First-principles data

Li2SnMoO6 (R-3), -4.5% biaxial strain in the (0001) plane; HSE06; calculated E_g 3.75 eV
Nb4TaN5 (niobium tantalum nitride) (I4/mmm); r2SCAN; calculated E_g 0.00 eV
zirconium disulfide (Pca21); PBE (remark: doubtful: it includes the strain energy of another functional's geometry); heat of formation -1.46 eV atom⁻¹; vs experiment: ZrS2 (P-3m1): formation enthalpy = -135.3 kcal/mol, or -1.956 eV/atom (298 K)
intermetallic Co4Pd3Ni (Amm2); PBE (remark: doubtful: it includes the strain energy of another functional's geometry); heat of formation 0.08 eV atom⁻¹
Hf2Zr2TiS10 (hafnium zirconium titanium sulfide) (R-3m); r2SCAN+rVV10; electronic DOS in a window of about ±0.4 eV centered on the Fermi energy 0.220 states/eV per atom
cesium chloride (Pm-3m), -3% biaxial strain parallel to (110); LDA; static k value 6.8; vs experiment: unstrained CsCl (Pm-3m): static permittivity = 7.2
InAlSb2 (indium aluminum antimonide) (R3m); PBEsol; atomic volume 31.7 Å³/atom
Ca2ScNbO6 (calcium scandium niobium oxide) (P4/mmm), using the Sr2ScNbO6 cell parameters; HSE06; calculated E_g^dir 2.823 eV
Ca2LaFeO6 (calcium lanthanum iron oxide) (R-3), -3.6% biaxial strain parallel to (0001); PBE; ε_⊥ (normal to the (0001) plane) 2.877 %
zinc-blende cadmium sulfide; HSE06; calculated E_g^dir 1.889 eV; vs experiment: band gap = 2.42 eV (sphalerite, 298 K)
AsGa3In2N4 (P1), +0.8% strain applied along the [001] axis; GFN1-xTB (tight binding); strain energy per atom 0.324 meV per atom; uniaxial stress σ (positive in tension) 0.829 GPa
RbAgO (rubidium silver oxide) (P4/nmm); PBEsol (remark: without LO-TO splitting); highest-frequency Γ mode without LO–TO splitting 572 cm⁻¹